Calculated properties

| Formula | Space group | Case | observed | Theory | Remark | Result |
|---|---|---|---|---|---|---|
| Sc5YN6 (scandium yttrium nitride) | C2/m | - | - | MACE-MPA-0 (machine-learned potential) | - | average volume per atom 12 Å³ per atom |
| Sc2Ru3Ni3C2 (scandium ruthenium nickel carbide) | P-4m2 | - | - | PBE | - | lattice parameter a 3.974 Å; unit cell dimension c 7.990 Å; ρ 7.808 g cm⁻³; mean nearest-neighbor separation 2.138 Å |
| NbWSTe3 | - | two-dimensional (2D) nanosheet | - | r2SCAN | doubtful | WF 4.9 eV |
| lanthanum scandium oxide | P3m1 | - | LaScO3 (Pnma): band gap 6.0 eV (onset of optical conductivity) | GW (G0W0 from PBE) | - | calculated smallest direct gap 5.513 eV |
| Ca2AsF | R-3m | - | - | PBE | - | ρ 3.194 g cm⁻³; mean nearest-neighbor separation 2.834 Å; lattice parameter a 4.184 Å; unit cell dimension c 17.91 Å; average of the 6 shortest interatomic distances from the As site 2.851 Å |
| BaAl2ZrO6 | P4/mmm | - | - | HSE06@PBE | - | calculated smallest direct gap 4.035 eV |
| Nb-Ru-Fe compound Nb2RuFe | P4/mmm | - | - | PBEsol | - | average volume per atom 15 Å³ per atom |
| epsilon-SnAg3 | - | - | a = 2.99, c = 4.81 Å (on the paper's own axes), density 9.83 g/cm³ (aged filings) | PBE | - | lattice parameter a 4.898 Å; unit cell dimension b 6.058 Å; unit cell dimension c 5.235 Å; ρ 9.457 g cm⁻³; mean nearest-neighbor separation 2.982 Å; min. Ag–1NN distance 2.973 Å |
| TaWC2 (tantalum tungsten carbide) | P4/mmm | (001) in-plane biaxial strain of +2.4% | - | PBEsol | - | N(E) within ~0.2 eV of EF 0.407 states/eV per atom; ⟨vF⟩ 8.333 10⁵ m/s; average in-plane stress (σxx + σyy)/2 (tensile > 0) 18.96 GPa |
| rock salt tantalum(IV) carbide | - | (110) in-plane biaxial strain of +1.5% | - | PBE | - | N(E) within ~0.2 eV of EF 0.312 states/eV per atom; ⟨vF⟩ 9.531 10⁵ m/s |
| Zn2GeTe3 | P3m1 | - | - | LDA | - | lowest optical phonon frequency at Γ (imaginary shown as negative) 11.16 cm⁻¹ |
| ordered Zr0.5Ti0.5O2 | Pc | - | ZrTiO4 (Pbcn): formation enthalpy -2024.1 kJ/mol, or -3.4964 eV/atom (298 K) | PBE | - | formation enthalpy -3.2 eV atom⁻¹ |